{"formula": "trigonal TiSnS₃Se", "sg": "P3m1, no. 156", "xc": "LDA", "average volume per atom [Å³/atom]": 19.6}
{"formula": "Pb2HfZrO6", "sg": "I4mm", "case": "at 5 GPa", "xc": "PBEsol", "average volume per atom [Å³/atom]": 13.8}
{"formula": "monoclinic Sn₄S₇Se", "sg": "Pm, no. 6", "xc": "PET-OMAD-S+D3(BJ) (machine-learned potential)", "average volume per atom [Å³/atom]": 21.4}
{"formula": "cubic Ca₂Ge", "sg": "Fm-3m, no. 225", "xc": "PET-OMat-S (machine-learned potential)", "average volume per atom [Å³/atom]": 31.2, "lab value": "Ca2Ge (P63mc): volume = 31.39 Å³/atom (diffraction)"}
{"formula": "cubic LiIrAl₂", "sg": "Fm-3m, no. 225", "xc": "PBE", "average volume per atom [Å³/atom]": 13.8, "lab value": "volume = 13.54 Å³/atom (diffraction)"}
{"formula": "CsMnI3", "sg": "P63/mmc", "xc": "CHGNet 0.3.0 (machine-learned potential)", "average volume per atom [Å³/atom]": 42.4, "lab value": "volume = 40.42 Å³/atom (diffraction)"}
{"formula": "cubic Cu₄NiF₇", "sg": "F-43m, no. 216", "xc": "PBE+U", "average volume per atom [Å³/atom]": 15.0}
{"formula": "tetragonal In₂GaAlP₄", "sg": "P-4m2, no. 115", "case": "-1% biaxial strain in the (001) plane", "xc": "PBEsol", "average volume per atom [Å³/atom]": 22.5}
{"formula": "trigonal ZrPt₂Se₆", "sg": "P-3m1, no. 164", "case": "-1.2% biaxial strain in the (0001) plane", "xc": "rev-vdW-DF2", "average volume per atom [Å³/atom]": 22.0}
{"formula": "berlinite (AlPO4)", "sg": "P3121", "case": "at 5 GPa", "xc": "PBEsol", "average volume per atom [Å³/atom]": 11.6, "lab value": "AlPO4 (P3121) at ambient pressure: volume = 12.89 Å³/atom (diffraction)"}
{"formula": "tetragonal CsRbSn₂I₆", "sg": "P4/mmm, no. 123", "xc": "PBE+D3(BJ)", "average volume per atom [Å³/atom]": 48.3}
{"formula": "tetragonal MnFe₃Ni₄", "sg": "I4/mmm, no. 139", "case": "+1% uniaxial strain along [001]", "xc": "MEAM (force field)", "average volume per atom [Å³/atom]": 11.6}